First-principles data

Within HSE06@PBE, Au2O3 (Fdd2) is found to have a computed smallest direct gap of 2.774 eV.
Within r²SCAN+D3(BJ), a sheet of Au2SO4 (Fddd) (2 layers) is found to have a computed smallest direct gap of 2.031 eV.
Within r²SCAN, the (11-20) facet of LiAlS2 (P3m1) (film thickness 11.3 Å) is found to have a computed smallest direct gap of 2.994 eV.
The (010) facet of LaTaO4 (P2/c) (film thickness 17.0 Å) was studied in PBE0@PBE, where its computed smallest direct gap equals 6.782 eV.
The (100) facet of LiC (Immm) (film thickness 9.1 Å) was studied in HSE06@PBE, where its computed smallest direct gap equals 4.661 eV.
The (001) facet of Na4ZnCdS4 (I222) (film thickness 21.8 Å) was studied in r²SCAN, where its computed smallest direct gap equals 2.719 eV.
Within revTPSS, In3PAs2 (I-4m2) (remark: doubtful: the gap is so narrow that the bands may be crossed or inverted) is found to have a computed smallest direct gap of 0.075 eV. In experiments on In3PAs2 (alloy, F-43m), the band gap is 0.7 eV (0 K, transmission edge and photoluminescence).
Within PBE0@PBE, the (100) facet of Cd4HgTe5 (I-4) (film thickness 15.4 Å) is found to have a computed smallest direct gap of 2.100 eV. Measurements on bulk Cd4HgTe5 (alloy, F-43m) find a band gap of 1.05 eV (300 K, optical transmission).
cubic K3Sb (Fm-3m) was studied in PW91, where its computed smallest direct gap equals 0.892 eV. When K3Sb (Fm-3m) is measured, the band gap is 1.4 eV (cubic, p-type).
Within HSE06@PBE, a sheet of InTe (R3m) (3 layers) is found to have a computed smallest direct gap of 1.226 eV. When InTe (P63/mmc) is measured, the band gap is 1.8 eV (film, 2 layers, scanning tunnelling spectroscopy).
The (11-20) surface of GaAlN2 (R3m) (4.7 Å film) was studied in LDA, where its computed smallest direct gap equals 1.349 eV.
The (010) facet of GaAl2As2Sb (Cm) (film thickness 8.4 Å) was studied in HSE06, where its computed smallest direct gap equals 1.920 eV.
Within HSE06@PBE, a 2D sheet of InGaSe2 (P63mc) (2 layers thick) is found to have a computed smallest direct gap of 1.753 eV.
Within PBE, the (10-10) surface of wurtzite InN (P63mc) (12.4 Å film) is found to have a computed smallest direct gap of 0.231 eV. Measurements on bulk InN (P63mc) find a band gap of 0.7 eV (300 K, direct).
The (010) surface of In2GaAl3P3As3 (Cm) (6.1 Å film) was studied in PBEsol, where its computed smallest direct gap equals 0.538 eV.
Within r²SCAN, a 2D sheet of W2Mo3S3Se7 (Cm) (number of layers: 1) is found to have a computed smallest direct gap of 1.656 eV.
The (10-10) facet of HgZnS2 (P63mc) (film thickness 10.2 Å) was studied in r²SCAN, where its computed smallest direct gap equals 1.039 eV.
The (100) surface of monoclinic GaAlO3 (C2/m) (5.8 Å film) was studied in HSE06@PBE, where its computed smallest direct gap equals 4.923 eV. Measurements on GaAlO3 (alloy, R-3c) find a band gap of 6.45 eV (film, XPS energy-loss onset).
A 2D sheet of 1T-HfS2 (4 layers thick) was studied in HSE06, where its computed smallest direct gap equals 2.751 eV.
The (111) facet of SnF2 (Fm-3m) (film thickness 10.0 Å) was studied in HSE06@PBE, where its computed smallest direct gap equals 4.315 eV.
A 2D sheet of GeAsSe (Pnna) (2 layers thick) was studied in HSE06@PBE, where its computed smallest direct gap equals 2.622 eV.
Within PBE+D3(BJ), a 2D sheet of PbCdTe2 (R3m) (2 layers thick) is found to have a computed smallest direct gap of 0.883 eV.
Within rVV10, the (010) facet of SnGeSi (Cm) (4.2 Å layer with hydrogen surface passivation) is found to have a computed smallest direct gap of 1.934 eV.
Within PBEsol, a (10-10) film of ZnS (about 13 Å thick) is found to have a computed smallest direct gap of 2.094 eV.